Simulation summary

TaNb3S8 in Imm2, at 3 GPa by revTPSS → density of states within about 0.4 eV of the Fermi level 0.672 states/eV per atom
MgIn2SiSe6 in R-3 by SevenNet-l3i5 (machine-learned potential) → shear modulus (Hill average) 19.97 GPa, Young's modulus (Hill average) 52.39 GPa, elastic constant C11 75.79 GPa, elastic constant C12 31.61 GPa, elastic constant C13 29.32 GPa, elastic constant C33 85.15 GPa
AuSc2 in I4/mmm, #139 by LDA → density of states within about 0.2 eV of the Fermi level 1.874 states/eV per atom, mean Fermi velocity 2.113 10⁵ m/s
half-Heusler CuMgSb, +1.5% biaxial strain in the (001) plane by r²SCAN → volume 20.1 Å³/atom; vs experimental value: unstrained CuMgSb (F-43m): volume = 19.55 Å³/atom (diffraction)
Mg3SSe2 in P3m1, #156 by GGA-PBEsol → volume 24.9 Å³/atom
Bi2MgBa in I4/mmm, #139 by GGA-PBEsol (remark: without LO-TO splitting) → highest zone-center phonon frequency 252 cm-1
Cs2SiS3 in C2/m, #12, +3% uniaxial strain along [100], other dimensions held by r²SCAN → calculated smallest direct gap 3.390 eV
γ-zirconium monohydride in P42/mmc, #131 by GGA-PBEsol (remark: doubtful) → mean Fermi velocity 3.166 10⁵ m/s